Simulation summary

rVV10 gives UO2Cl2 [R-3m] a calculated min. direct gap of 1.964 eV.

B3LYP gives SrGe2I6 [C2/m] (biaxial ε∥ = -1%, (001) plane) a calculated min. direct gap of 3.541 eV.

vdW-DF2 gives SnGa2Sc2O8 [C2/m] a calculated min. direct gap of 3.380 eV.

Measurements on MgTe (F-43m) find a band gap of 3.6 eV. HSE06+D3(BJ) gives MgTe [R-3m] a calculated min. direct gap of 2.893 eV and a direction-averaged hole mass mh (harmonic mean) of 0.375 m_e.

DD-RSH-CAM predicts that Al2MgSe4 [R-3m] has a calculated min. direct gap of 2.560 eV.

PBEsol+SOC gives Mg2BeSeTe2 [Imm2] (biaxial ε∥ = +1.2%, (010) plane) a calculated min. direct gap of 1.676 eV.

When BaSi2 (Pnma) is measured, the smallest direct gap is 1.39 eV (film, 500 nm, 295 K, direct absorption edge from photocurrent spectrum). sX-LDA predicts that orthorhombic BaSi2 [Pnma] (pressurized to 2 GPa) has a calculated min. direct gap of 1.040 eV.

rev-vdW-DF2 gives Sc2Sb2Se3Te3 [Pm] a calculated min. direct gap of 0.466 eV.

LDA (VWN) gives GeSb4S7 [P-3m1] (biaxial ε∥ = +1.5%, (0001) plane) a calculated min. direct gap of 0.315 eV.

Experiment gives unstrained SnCl2 (Pnma) a band gap of 3.9 eV. HSE12s predicts that SnCl2 [Pnma] (with the lattice vectors of SnBr2) has a calculated min. direct gap of 3.667 eV.

HSE06+D3(BJ) predicts that SbNO2F6 [Cmmm] has a calculated min. direct gap of 5.952 eV.

vdW-DF2 gives PbGe3SSe3 [Cm] (-1.5% axial strain in the [010] direction) a calculated min. direct gap of 1.012 eV.

When unstrained Al2SiO5 (kyanite, P-1) is measured, the band gap is 9.4 eV (300 K, normal-incidence specular reflectance). HSE06 gives kyanite (Al2SiO5) (+3% axial strain in the [010] direction) a calculated min. direct gap of 7.605 eV, an E_strained − E_unstrained of 7.885 meV atom⁻¹ and an applied uniaxial stress (σ > 0 for tension) of 9.355 GPa.

When unstrained Cu2HgGeS4 (high-temperature orthorhombic, Pmn21) is measured, the band gap is 1.6 eV. r²SCAN gives stannite Cu2HgGeS4 [I-42m] (-1% biaxial strain in the (110) plane) a calculated min. direct gap of 0.312 eV.

PBEsol+D3(BJ) predicts that MgRbSb [P4/nmm] has a calculated min. direct gap of 1.210 eV.

PBEsol+D3(BJ) predicts that C6HF5O [Cc] (-2% axial strain in the [100] direction) has a calculated min. direct gap of 2.803 eV.